DFT results

When ScN (Fm-3m) is measured, the volume is 10.94 Å³/atom (diffraction). LDA gives B1 scandium nitride a volume per atom of 10.8 A^3/atom.
MACE-MPA-0 (machine-learned potential) gives monoclinic MgCdPb2O4 [Pm] a volume per atom of 19.8 A^3/atom.
PW91 gives orthorhombic MnPtPdNi [Pmmm] a volume per atom of 14.0 A^3/atom.
In the lab, unstrained ZrRu (Pm-3m) shows a volume of 17.21 Å³/atom (diffraction). PET-OMAD-S (machine-learned potential) gives B2 ZrRu [Pm-3m] (+1.2% biaxial strain in the (001) plane) a volume per atom of 17.1 A^3/atom.
LDA predicts that YRh3C [Pm-3m] (+1.5% uniaxial strain along [111]) has a volume per atom of 13.9 A^3/atom.
As measured, LiNbO3 (R3c) at ambient pressure has a volume of 10.62 Å³/atom (293 K, diffraction). PBEsol gives rhombohedral LiNbO3 (lithium niobate) [R3c] (at 12 GPa) a volume per atom of 9.7 A^3/atom.
SevenNet-0 (machine-learned potential) predicts that cubic NiIn2S4 (nickel indium sulfide) [Fd-3m] (-0.75% uniaxial strain along [111]) has a volume per atom of 21.1 A^3/atom.
PBE gives orthorhombic CoNiGe2 [Pmc2_1] (+0.75% biaxial strain in the (100) plane) a volume per atom of 13.5 A^3/atom.
In experiments on GeSe (Pnma), the volume is 22.57 Å³/atom (diffraction). LDA gives cubic germanium selenide a volume per atom of 21.1 A^3/atom.
PBEsol predicts that cubic CaPb2TeO6 [Fm-3m] has a volume per atom of 14.0 A^3/atom.
PBEsol gives orthorhombic STiO4 [Cmmm] a volume per atom of 10.0 A^3/atom.
When GaAs (F-43m) is measured, the volume is 22.59 Å³/atom (diffraction). GFN1-xTB (tight binding) gives cubic gallium arsenide a volume per atom of 24.1 A^3/atom.